First-principles data

crystal  symmetry  system  experiment  functional  remark  result
Mo2TiHfN4  C2/m  (010) face, 4.3 Å film  -  r²SCAN  -  mean nearest-neighbor separation 2.074 angstrom; separation of the film's two opposite outermost atomic planes 3.302 angstrom; shortest interatomic distance d_min 2.008 angstrom
ordered In0.2Al0.8N  I-4  -  -  PBEsol+D3  doubtful: it includes the strain energy of another functional's geometry  formation energy from the elements -1.37 eV/atom
ZrLaGe  I4/mmm  -  -  vdW-DF-cx  -  mean density of states in a window of roughly ±0.4 eV centred on EF 1.250 states/eV per atom
Ba2YOsO6  Fm-3m  -  ordered moment = 1.65 μB (cubic ordered double perovskite, for Os, 3.5 K, magnetic neutron powder diffraction)  r²SCAN  not the ground state; doubtful: differences from other cells or methods may come from unequal k-meshes, smearings or other settings  largest local spin magnetic moment μ_spin 1.379 μ_B
Ti2Hf4Si3Ge  Cm  -  -  PBEsol  -  cell volume per atom 17.2 Å^3/atom
IrZrBa  P4/nmm  (100) face, 7.0 Å film  -  vdW-DF3-opt1  doubtful: it includes the strain energy of another functional's geometry  surface energy γ 1.22 J m-2
V3S4  P63/m  point defect Cl_{S} (4-fold site), 1 in 16  -  r²SCAN  -  mean density of states in a window of roughly ±0.4 eV centred on EF 0.452 states/eV per atom
Ti2N2S  P63/mmc  point defect Sb_{S}, 1 in 6  -  revTPSS  -  mean density of states in a window of roughly ±0.4 eV centred on EF 0.177 states/eV per atom
Cd3S2Se  Immm  point defect O_{i}^{0}, 30-atom cell, from the pure elements  -  r²SCAN+D3(BJ)  doubtful: it includes the strain energy of another functional's geometry  energy of formation -0.85 eV
Au2K2Cs  Cmc21  (100) face, 5.1 Å film  -  PET-MAD-S 1.6 (machine-learned potential)  -  surface energy γ 0.18 J m-2
AgMgCl3  R-3  -  -  HSE06  -  calculated energy gap 4.55 eV
cubic perovskite EuCsF3  -  -  -  PBEsol  -  mean density of states in a window of roughly ±0.4 eV centred on EF 1.583 states/eV per atom; electron spin polarization in an energy window around EF 97.86 %; largest local spin magnetic moment μ_spin 6.721 μ_B
CuAg4  I4/m  (110) face, 13.4 Å film  -  r²SCAN  -  electron work function 4.12 eV
BiSnIn3  C2/m  point defect Ga_{In} (next to 3 Bi, 6 In and 3 Sn), 1 in 18  -  PBEsol  doubtful: the cells may differ in a second way, such as a distortion that only some of them made, so their differences needn't come from the stated change  substitutional energy 0.19 eV
CuAgYLa  F-43m  (110) face, 12.7 Å film  -  LDA (VWN)  -  calculated energy gap 0.00 eV
Ca2PtAl3  R-3m  Mg substituting for Ca, 6.25% Mg  -  rev-vdW-DF2  -  mean density of states in a window of roughly ±0.4 eV centred on EF 0.462 states/eV per atom
WHfO5  Pm  point defect Va_{O}^{0} (site 5 of 10), 28-atom cell  -  r²SCAN  doubtful: the result may have an error that comes from the set-up or the analysis  average outward relaxation of the first-neighbor shell around the defect 0.669 angstrom
Ga2ZnSr2  C2/m  point defect Va_{Zn}^{0}, 30-atom cell  -  HSE06  -  mean density of states in a window of roughly ±0.4 eV centred on EF 0.494 states/eV per atom
Ir4Y2Ge3Si  P-4m2  -  -  LDA  -  mean density of states in a window of roughly ±0.4 eV centred on EF 0.485 states/eV per atom
Y2Pd2Cu3  C2/m  (100) surface, 8.9 Å film  -  PBEsol  -  surface energy γ 1.39 J m-2
NbZrHf2N4  P-6m2  (11-20) face, 4.6 Å film  -  r²SCAN  -  mean density of states in a window of roughly ±0.2 eV centred on EF 0.651 states/eV per atom
RbCs3Br4F4  Amm2  -  -  HSE06  -  cell volume per atom 30.8 Å^3/atom
Ti3GaAl2  -  (100) film, about 8 Å thick ({112} on the underlying tetragonal axes), with Ge for the outermost Al  -  WC+SOC  -  calculated energy gap 0.00 eV
La3Rh2In3  C2/m  (010) surface, 4.8 Å film  -  r²SCAN  -  mean nearest-neighbor separation 2.643 angstrom; separation of the film's two opposite outermost atomic planes 3.030 angstrom; shortest interatomic distance d_min 2.399 angstrom